{"formula": "Nb-V-Fe compound Nb2VFe", "sg": "P4/mmm, #123", "xc": "r2SCAN meta-GGA", "formation enthalpy [eV atom⁻¹]": 0.04}
{"formula": "K2CeW3O12 (potassium cerium tungsten oxide)", "sg": "R-3m, #166", "xc": "r2SCAN meta-GGA", "formation enthalpy [eV atom⁻¹]": -2.52}
{"formula": "KMnRhCl6", "sg": "P312", "xc": "r2SCAN+U+rVV10", "ab-plane effective electron mass [m₀]": 7.9, "c-axis electron effective mass [m₀]": 4.6}
{"formula": "Rb3AsO3", "sg": "P2_13, #198", "xc": "r2SCAN meta-GGA", "E_hull [meV atom⁻¹]": 0.0, "E_coh [eV atom⁻¹]": 3.63, "density ρ [g/cm^3]": 4.03}
{"formula": "AlTaO4", "sg": "P21/c", "xc": "r2SCAN meta-GGA", "mean atomic volume [Å³ per atom]": 10.3, "observed": "AlTaO4 (C2/m): volume = 11.73 Å³/atom (diffraction)"}
{"formula": "GeVO2", "sg": "C2/m, #12", "xc": "r2SCAN+U", "DOS at E_F [per eV per atom]": 0.13}
{"formula": "K2Ag2SnSe4", "sg": "P2/c", "xc": "r2SCAN+rVV10", "mean atomic volume [Å³ per atom]": 27.5, "observed": "volume = 27.74 Å³/atom (diffraction)"}
{"formula": "Cu2PS3", "sg": "Imm2, #44", "xc": "r2SCAN meta-GGA", "free-carrier plasma energy without interband screening [eV]": 3.16, "minimum Drude plasma frequency over polarization directions [eV]": 0.45, "lowest-energy plasmon [eV]": 19.28, "solar-weighted absorptance of an optically thick sample [%]": 64, "luminous transmittance T_lum for a 10 nm thin film [%]": 71, "width of the hyperbolic frequency range [eV]": 1.08}